According to r²SCAN, cubic Rh$_{2}$SbSc (Fm$\bar{3}$m) has a cell volume per atom of 16.5 A^3/atom.
According to r²SCAN, Ni$_{3}$SiTa$_{2}$ Laves phase has a cell volume per atom of 12.8 A^3/atom.
At the r²SCAN level, a neutral niobium monovacancy in tetragonal NbPt$_{3}$ (I4/mmm) shows a total magnetic moment difference (cell with one vacancy minus perfect cell) of 0.00 Bohr magnetons.
At the r2SCAN+U+rVV10 level, monoclinic TlCu(SO₄)(OH) (P2₁/m, monoclinic) shows a cell volume per atom of 12.5 A^3/atom. As measured, TlCu(SO4)(OH) (P21/m) has a volume of 12.96 Å³/atom (diffraction).
At the r2SCAN+rVV10 level, Ba2CaTeO6 (Fm-3m) shows a magnetic moment of 0.00 μB/atom.
At the r²SCAN level, Sc2Mg3Tl3 (Pmmm) shows a theoretical E$_{gap}$ of 0.00 eV.
According to r2SCAN+rVV10, cubic VZn$_{6}$ (Fm$\bar{3}$m) has a cell volume per atom of 15.3 A^3/atom.
According to r2SCAN+rVV10, rhombohedral Au$_{3}$Sn$_{2}$Yb$_{2}$ (R$\bar{3}$m) has a compression modulus of 83 GPa.